CaCu2Al3 (space group P6/mmm) by r²SCAN → share of sunlight that a flat surface absorbs 36 %, plasmonic quality −ε1/ε2 at 800 nm 0.04, reflectance at 800 nm 62 %, transmittance of daylight through a film 10 nm thick 19 %, contrast of the reflectance between polarisations at 800 nm 11 points, ratio of the second-greatest to the greatest of the three principal plasma energies 1
NbSeTe (space group #156) by r²SCAN, from the optical spectrum → plasma energy of the free electrons 3.17 eV
F$_{8}$Hg$_{3}$O$_{2}$Ta$_{2}$ (space group #12) by r²SCAN+rVV10 with independent particles and HSE06's gap, where absorption reaches 1 per μm (remark: by direct transitions alone, 0.19 eV above the indirect gap) → photon energy at which absorption reaches 1 per μm 3.15 eV
Li$_{2}$SiZn (space group #216) by r²SCAN → theoretical band gap 0.39 eV
Al$_{2}$LiNi (space group #225) by r²SCAN → least plasma energy over polarisations 6.93 eV, share of sunlight that a flat surface absorbs 38 %, plasmonic quality −ε1/ε2 at 633 nm 0.00, reflectance at 633 nm 20 %, transmittance of daylight through a film 10 nm thick 41 %, contrast of the reflectance between polarisations at 633 nm 0 points
B$_{3}$N$_{3}$O$_{4}$Si$_{2}$ (space group #35), without spin polarization by r²SCAN → formation energy -2.12 eV per atom
WMoSe4 (space group Pmma) by r²SCAN+D4 → density 7.88 g/cm³, energy above competing phases -5 meV/atom
AlCu$_{3}$ (space group #194) by phonons alone in r²SCAN, at 300 K → mean free path of electrons at 300 K in r2SCAN 20.2 nm
BaO$_{6}$V$_{2}$ (space group #12) by r²SCAN+rVV10 → density 4.91 g/cm³, energy above competing phases 45 meV/atom, cohesive energy 6.07 eV/atom
RaS$_{8}$Zr$_{4}$ (space group #160) by r²SCAN → spin polarisation of the current, negative for the minority spin 0.0 %, lowest plasma frequency of any direction 0.28 eV, highest plasma frequency of any direction 3.24 eV, resistivity times mean free path 31.5 10⁻¹⁶ Ω m², resistivity times mean free path, along the best axis 21.1 10⁻¹⁶ Ω m², root-mean-square Fermi velocity 4.33 10⁵ m/s
Ba$_{2}$PdTe (space group #166) by r²SCAN+rVV10, harmonic → lowest optical phonon at Γ (negative if imaginary) by r2SCAN 62 cm⁻¹, highest phonon at Γ without the LO shift by r2SCAN 115 cm⁻¹, lowest phonon among the waves that double the cell (negative if imaginary) by r2SCAN 35 cm⁻¹, most imaginary phonon (negative, or 0 if there is none) by r2SCAN 0 cm⁻¹, top of the phonon spectrum by r2SCAN 139 cm⁻¹, mean phonon frequency by r2SCAN 74 cm⁻¹
Cs$_{2}$GeSTe$_{2}$ (space group #2) by r²SCAN+rVV10 → density 4.36 g/cm³, cohesive energy 3.20 eV/atom
Cl$_{4}$I$_{2}$Rb$_{2}$Te (space group #2) by HSE06 → theoretical band gap 2.48 eV
Tl$_{3}$MoO$_{4}$(HTeO$_{3}$)·2H$_{2}$O (space group #1) by HSE06 → theoretical least direct gap 4.04 eV, theoretical band gap with spin-orbit coupling 3.89 eV
H$_{6}$LuO$_{6}$P$_{3}$ (space group #148) by r²SCAN → density 3.16 g/cm³, energy above competing phases 52 meV/atom, cohesive energy 4.43 eV/atom
Ac$_{2}$O$_{6}$TeTh$_{2}$ (space group #129) by r²SCAN → theoretical least direct gap 2.64 eV
CuTe2 (space group Pnnm) by isotropic Eliashberg theory in PBEsol → superconducting temperature by isotropic Eliashberg theory 1.5 K [experiment: CuTe2 (Pa-3): superconducting temperature = 1.3 K (roughly, by transport and specific heat, on a single crystal)]
Cl$_{3}$K$_{2}$Tl (space group #65) by r²SCAN+rVV10 (remark: without LO-TO splitting) → highest zone-center phonon frequency 163 cm⁻¹
KTeOF3 (space group P42/n) by r²SCAN → bulk modulus 25 GPa
HLiPt$_{3}$Zn$_{2}$ (space group #123) by PBEsol → resistivity at 300 K 4.1 μΩ cm
CuGa$_{3}$Ru$_{4}$ (space group #229) by PBEsol → resistivity at 300 K of a square wire 8 nm wide 20.4 μΩ cm
CIMgY (space group #164) by HSE06+D3 → net magnetic moment 0.00 μB per atom
Cs2LiAlCl6 (space group Fm-3m), gap: HSE06, wavelength: 589, thickness: 500 by r²SCAN+rVV10 → theoretical Kane energy of the transition across the least direct gap 0.00 eV
Ag$_{2}$O$_{3}$Se (space group #143) by rev-vdW-DF2 → formation energy -0.45 eV per atom [experiment: Ag2O3Se (P21/c): formation enthalpy = -365 kJ/mol]